DFT results

With PBEsol+D3, we obtain for CuBS2 (P2_1) (uniaxially strained by +1.5% along [001]) a calculated direct gap Eg,dir of 1.243 eV. Measurements on CuBS2 (I-42d) find an optical gap of 3.61 eV (at an unstated temperature, by diffuse reflectance, on a powder).
Calculations on Sr6AsP2At3 (C2/m) (+2% uniaxial strain along [100]) with r2SCANh yield a calculated direct gap Eg,dir of 2.469 eV.
With rMS-RPBEl, we obtain for Pb3Sn2STe4 (C2/m) a calculated direct gap Eg,dir of 0.378 eV.
Calculations on SnPt2S3Se3 (P3m1) with LDA yield a calculated direct gap Eg,dir of 0.834 eV.
With rVV10, we obtain for C2F6Hg2O6S2 (P-1) a calculated direct gap Eg,dir of 3.212 eV.
Calculations on Al2Te3 (I4_1md) (uniaxially strained by +1.2% along [110]) with HSE06 yield a calculated direct gap Eg,dir of 2.588 eV, a strain energy per atom of 0.259 meV/atom and a uniaxial stress (+ tensile, − compressive) of 0.210 GPa. Experimentally, unstrained Al2Te3 (hexagonal, P63mc) has a band gap of 2.3 eV.
Calculations on Mg3BeS2Se2 (R3m) ((10-10) in-plane biaxial strain of -1.5%) with HSE06 yield a calculated direct gap Eg,dir of 3.536 eV, a hole eff. mass (directional harmonic avg.) of 0.616 mₑ, a strain energy per atom of 2.643 meV/atom and an average in-plane stress (σxx + σyy)/2 (tensile > 0) of -1.058 GPa.
Calculations on ordered Mg0.25Cd0.25Zn0.25Hg0.25Te (Pmm2) with HSE06 yield a calculated direct gap Eg,dir of 1.552 eV.